First-principles data

[DFT-r2SCAN] delafossite CuInO2: lattice constant a = 3.313 Å, lattice constant c = 17.38 Å, density = 6.344 g/cm³, mean distance to the nearest neighbour = 1.924 Å, shortest distance from In to its first shell of neighbours = 2.187 Å, longest distance from In to its first shell of neighbours = 2.187 Å [lab value: a = 3.29, c = 17.39 Å (3-layer polytype, powder)]
[DFT-r2SCAN] Ga7P3As3Sb (space group R3m), -1.2% uniaxial strain along [0001]: lattice constant a = 3.997 Å, lattice constant c = 67.67 Å, density = 4.935 g/cm³, mean distance to the nearest neighbour = 2.402 Å, shortest distance from Ga to its first shell of neighbours = 2.333 Å, longest distance from Ga to its first shell of neighbours = 2.614 Å
[DFT-PBEsol] Au5Ge (gold germanide) (space group P-1) (remark: doubtful: the k-mesh, or the interpolation on it, may be too coarse): lattice constant a = 3.958 Å, lattice constant b = 5.056 Å, lattice constant c = 5.925 Å
[r2SCAN+D3(BJ)] CuF3 (copper fluoride) (space group C2/m): lattice constant a = 4.997 Å, lattice constant b = 8.643 Å, density = 4.166 g/cm³, mean distance to the nearest neighbour = 1.896 Å, β of the conventional cell = 110.2 °
[DFT-r2SCAN] ilmenite MgTiO3: lattice constant a = 5.055 Å, lattice constant c = 13.87 Å, density = 3.903 g/cm³, mean distance to the nearest neighbour = 1.906 Å [lab value: a = 5.052, c = 13.893 Å (ilmenite, 298 K), density 3.85 g/cm³]
[DFT-r2SCAN] AlBNP (space group P3m1), biaxially strained by -1.5% in the (0001) plane: lattice constant a = 3.110 Å, lattice constant c = 5.327 Å, density = 3.080 g/cm³, mean distance to the nearest neighbour = 1.761 Å, shortest distance from P to its first shell of neighbours = 1.950 Å, longest distance from P to its first shell of neighbours = 1.950 Å
[DFT-r2SCAN] Mg6SO3Se2 (space group P1), biaxially strained by +1% in the (100) plane: lattice constant a = 6.158 Å, lattice constant b = 6.280 Å, lattice constant c = 6.478 Å, density = 3.030 g/cm³, mean distance to the nearest neighbour = 2.120 Å, shortest distance from Mg to its first shell of neighbours = 1.963 Å
[DFT-HSE06] tetragonal WO3 (space group P4/ncc): lattice constant a = 5.248 Å, lattice constant c = 7.964 Å, density = 7.021 g/cm³, mean distance to the nearest neighbour = 1.807 Å, mean distance from W to its 5 nearest neighbours = 1.856 Å [lab value: a = 5.288, c = 7.863 Å (diffraction); WO3 (P21/c): density 7.16 g/cm³ (specific gravity)]
[HSE06+D3] PbBrI (space group R-3m), under 2 GPa: lattice constant a = 4.422 Å, lattice constant c = 38.18 Å, density = 6.381 g/cm³, mean distance to the nearest neighbour = 3.100 Å, shortest distance from I to its first shell of neighbours = 3.183 Å, longest distance from I to its first shell of neighbours = 3.183 Å
[DFT-PBEsol] Ca4HfGe3O12 (space group P-1): lattice constant a = 5.338 Å, lattice constant b = 5.413 Å, lattice constant c = 7.597 Å, density = 5.664 g/cm³, mean distance to the nearest neighbour = 1.987 Å
[DFT-r2SCAN] Sc2InAlN4 (scandium indium aluminum nitride) (space group R-3m): lattice constant a = 3.155 Å, lattice constant c = 30.56 Å, density = 5.442 g/cm³, mean distance to the nearest neighbour = 2.200 Å, shortest distance from N to its first shell of neighbours = 2.139 Å, longest distance from N to its first shell of neighbours = 2.291 Å
[DFT-r2SCAN] Al2Sn2Se3S (space group Fmm2): lattice constant a = 6.204 Å, lattice constant b = 11.17 Å, lattice constant c = 11.90 Å, density = 4.513 g/cm³, mean distance to the nearest neighbour = 2.511 Å, shortest distance from Se to its first shell of neighbours = 2.409 Å
[r2SCAN+D3(BJ)] TiPtS2Se2 (space group P3m1), -1% uniaxial strain along [1-100]: lattice constant a = 3.532 Å, lattice constant c = 11.33 Å, density = 6.269 g/cm³, mean distance to the nearest neighbour = 2.442 Å, shortest distance from Se to its first shell of neighbours = 2.467 Å, longest distance from Se to its first shell of neighbours = 2.579 Å
[DFT-r2SCAN] LiSn2I5 (lithium tin iodide) (space group C2), uniaxial [100] strain of +2%: lattice constant a = 14.43 Å, lattice constant b = 6.337 Å, lattice constant c = 10.10 Å, density = 4.491 g/cm³, mean distance to the nearest neighbour = 2.991 Å, shortest distance from I to its first shell of neighbours = 2.896 Å
[DFT-HSE06] K3Ta2BiO9 (potassium tantalum bismuth oxide) (space group P-3m1): lattice constant a = 5.703 Å, lattice constant c = 6.990 Å, density = 7.020 g/cm³, mean distance to the nearest neighbour = 2.162 Å, shortest distance from O to its first shell of neighbours = 1.978 Å, longest distance from O to its first shell of neighbours = 2.075 Å
[r2SCAN+D3(BJ)] α-As2Se3, biaxially strained by +2.25% in the (010) plane: lattice constant a = 4.439 Å, lattice constant b = 9.895 Å, lattice constant c = 13.07 Å, density = 4.740 g/cm³, mean distance to the nearest neighbour = 2.413 Å, shortest distance from Se to its first shell of neighbours = 2.397 Å [lab value: As2Se3 (P21/c): a = 4.284 Å (X-ray diffraction, on the paper's own axes); unstrained As2Se3 (monoclinic, P21/c): density 4.85 g/cm³ (single crystal, 293 K)]